Computed values

r²SCAN gives monoclinic ZnSi3ON4 in No. 9 a magnetic moment per atom of 0.0 μ_B/atom.
As measured, NbBaO2N (alloy, Pm-3m) has a band gap of 1.79 eV (diffuse reflectance). r2SCANh gives trigonal NbBaO2N in No. 144 a calculated Eg (direct) of 3.05 eV, a calculated fundamental gap including spin–orbit effects of 2.82 eV, a crystal density of 6.49 g/cc and a formation energy ΔEcp relative to the most competing phases of -48 meV/atom.
strained cells' stresses (r2SCAN+rVV10) predicts that hexagonal BiSr3N in No. 194 (temperature: 600, bands: hse06, carriers: holes, doping: 19) has a longitudinal modulus used as AMSET input of 87 GPa.
Boltzmann equation in r2SCAN+rVV10 gives rhombohedral In4HgP4S in No. 160 a coherence fraction κC/(κP + κC) at room temperature from r2SCAN BTE calculations of 1.34 %, a max-to-min anisotropy ratio of the phonon thermal conductivity at room temperature from r²SCAN BTE calculations of 4.38, a minimum over directions of the lattice thermal conductivity κl at room temperature from r2SCAN Boltzmann transport of 1.47 W/m·K, an average phonon linewidth-to-frequency ratio at room temperature from the Boltzmann transport equation with r2SCAN of 2.07 % and an average lattice thermal conductivity at room temperature from the Boltzmann transport equation with r2SCAN of 4.79 W/m·K.